First-principles data

When K₂CdBr₂Cl₂ in C2/m is calculated with r²SCAN, the conduction-band effective mass is 0.41 m_0.
When Sr3PbS4 in P4/mmm is calculated with GGA-PBEsol, the lowest q = 0 optical phonon frequency ν_opt (minus sign if imaginary) is 43.04 cm⁻¹, the relative permittivity ε_r (electronic contribution, averaged over directions) is 7.063 and the mean long-wavelength refractive index is 2.658.
When YC8 in P6/mmm is calculated with MACE-MPA-0 (machine-learned potential), the elastic tensor component C11 is 666.6 GPa, the elastic tensor component C12 is 112.7 GPa, the elastic tensor component C13 is 18.25 GPa, the elastic tensor component C33 is 182.4 GPa and the elastic tensor component C44 is -12.40 GPa.
In experiments on AgInS2 (R-3m), the volume is 19.76 Å³/atom (diffraction). We ran PET-OMAD-S (machine-learned potential) on AgInS2 in P3m1 and found that its average volume per atom is 21.1 Å³/atom.
We ran v2-sregTM on PbGe in Cm (lattice parameters set to SnGe values) and found that its calculated VBM–CBM gap is 0.00 eV.
When La₇GaO₁₂ in P1 is calculated with GGA-PBEsol, the crystallographic density D_x is 6.516 g cm⁻³, the mean NN distance is 2.218 Å, the a-axis lattice constant is 5.900 Å, the lattice constant b is 5.929 Å, the c lattice constant is 8.999 Å and the mean nearest-neighbour (NN) distance of lanthanum for a coordination number of 6 is 2.448 Å.
We ran HSEsol on Mg₂Bi₂O₇ in C2/m (lattice parameters set to Mg₂V₂O₇ values) and found that its calculated VBM–CBM gap is 2.25 eV.
When Ti₂MoC₂Si in P6₃mc is calculated with GGA-PBEsol, the calculated VBM–CBM gap is 0.00 eV.